DFT results

AuCl3 (space group #14), external pressure of 4 GPa / rev-vdW-DF2 / volume: 21.9 Å³ per atom; vs observed: AuCl3 (P21/c) at ambient pressure: volume = 26.81 Å³/atom (diffraction)
W5V3 (space group #229), under uniaxial strain of -2.4% in the [111] direction / DFT (PBEsol) / volume: 14.5 Å³ per atom
RhPb2 (space group Fm-3m) / PET-OMat-S (machine-learned potential) / volume: 25.1 Å³ per atom; vs observed: RhPb2 (I4/mcm): volume = 21.64 Å³/atom (diffraction)
AlFe2RuC (space group #123) / optPBE-vdW / volume: 11.6 Å³ per atom